We ran GW (G0W0@PBE) on Sr3CaSe4 (space group Pm-3m) (+3.38% shear strain between [110] and [001]) and found that its calculated band gap is 3.4 eV.
When LaSi2SrZn2 (space group P-3m1) (+2.25% biaxial strain in the (0001) plane, other dimensions held) is calculated with LAK, the calculated band gap is 0.0 eV.
We ran hybrid DFT (HSE06) on Be2CuScTe4 (space group Aem2) and found that its calculated band gap is 1.9 eV.
We ran DFT (LDA) on SrCaNI (space group R-3m) and found that its calculated band gap is 2.0 eV.
When LaPdZn2Si (space group Imm2) is calculated with DFT (r2SCAN), the calculated band gap is 0.0 eV.
When Co2HfPd2Zn2Zr (space group P-4m2) is calculated with DFT (r2SCAN), the calculated band gap is 0.0 eV.
We ran optB88-vdW on Ba5BiO2Sb (space group Cm) and found that its calculated band gap is 1.2 eV.
When Al2Cd3Se6 (space group R3) (on the lattice of Zn3Al2Se6) is calculated with hybrid DFT (HSE06), the calculated band gap is 2.5 eV.
We ran hybrid DFT (HSE06) on Na2LaInSe4 (space group P2/m) (on the lattice of Na2LaBiSe4) and found that its calculated band gap is 1.3 eV.
When Na3Ag3As2 (space group R-3m) is calculated with DFT (r2SCAN), the calculated band gap is 0.5 eV.
We ran hybrid DFT (HSE06) on AgMg3Y4 (space group P4/mmm) (-0.5% biaxial strain in the (110) plane) and found that its calculated band gap is 0.0 eV.
When Al5In2P7 (space group R3m) is calculated with HLE17, the calculated band gap is 2.2 eV.
When Cl8Ge3 (space group F-43c) (at 4 GPa) is calculated with GW (G0W0@PBE), the calculated band gap is 6.0 eV.
When N2Zn3 (space group R-3c) is calculated with DFT (r2SCAN), the calculated band gap is 0.2 eV. When N2Zn3 (Ia-3) is measured, the optical gap is 1.28 eV (film, optical transmission).
We ran hybrid DFT (HSE06) on As2Mg2Zn (space group Ibam) (-3% uniaxial strain along [001]) and found that its calculated band gap is 0.4 eV.
When ordered ZnSe0.5Te0.5 (space group P-4m2) is calculated with HSE06@PBE, the calculated band gap is 1.9 eV. Measurements on ZnSe0.5Te0.5 (alloy, F-43m) find a band gap of 2.12 eV.
When S2W (space group P-6m2) (at 1 GPa) is calculated with HSE06+D3, the calculated band gap is 1.6 eV. Experiment gives S2W (P-6m2) an optical gap of 1.97 eV (film, 1 layer, optical absorption edge).
When CsKNa2P4Zn4 (space group I4mm) is calculated with WC, the calculated band gap is 0.6 eV.
We ran SOGGA11 on B2Ce3N3Ni2 (space group I4/mmm) (+0.5% biaxial strain in the (001) plane) and found that its calculated band gap is 0.0 eV.
When O9Sc2Sr3Zr (space group P-3m1) (on the lattice of Ba3Sc2ZrO9) is calculated with DFT (r2SCAN), the calculated band gap is 0.0 eV.
We ran DFT-PBEsol on Au3NiSn3 (space group R-3) and found that its calculated band gap is 0.0 eV.
We ran MGGAC on Co2CrNi9 (space group P4/mmm) and found that its calculated band gap is 0.0 eV.
We ran r2SCAN+rVV10 on AuBa2FO2 (space group R-3m) (remark: doubtful: it relaxed to a cell whose proportions differ from the given one's by over 8%) and found that its calculated band gap is 2.3 eV.
We ran PBEsol+DMFT on MoS2TaTe2 (space group R3m) and found that its calculated band gap is 0.0 eV.
We ran DFT-PBEsol on AgCa2S4Sb (space group Imma) (Imma order with 46% unlike pairs) and found that its calculated band gap is 1.1 eV.
We ran OFR2 on Al6Cu (space group I4/mmm) (-2.25% biaxial strain in the (001) plane, other dimensions held) and found that its calculated band gap is 0.0 eV.
When LaAg5Te4 (space group C2/m) is calculated with DFT-PBEsol, the calculated band gap is 0.0 eV.
We ran WC on GePb3SSe2Te (space group C2/m) (on the lattice of Pb3SnTeSSe2) and found that its calculated band gap is 0.4 eV.
When Se8Sn3Zr (space group P-3m1) (+3.38% shear strain between [11-20] and [0001]) is calculated with HSE06+D3, the calculated band gap is 0.9 eV.
When GaPtZr (space group P-62m) is calculated with r2SCAN+rVV10, the calculated band gap is 0.0 eV.
When GeRuSi (space group Pnma) is calculated with BEEF-vdW, the calculated band gap is 0.0 eV.
We ran rev-vdW-DF2 on HfZr2S5Te (space group P1) (-1% biaxial strain in the (001) plane) and found that its calculated band gap is 0.4 eV.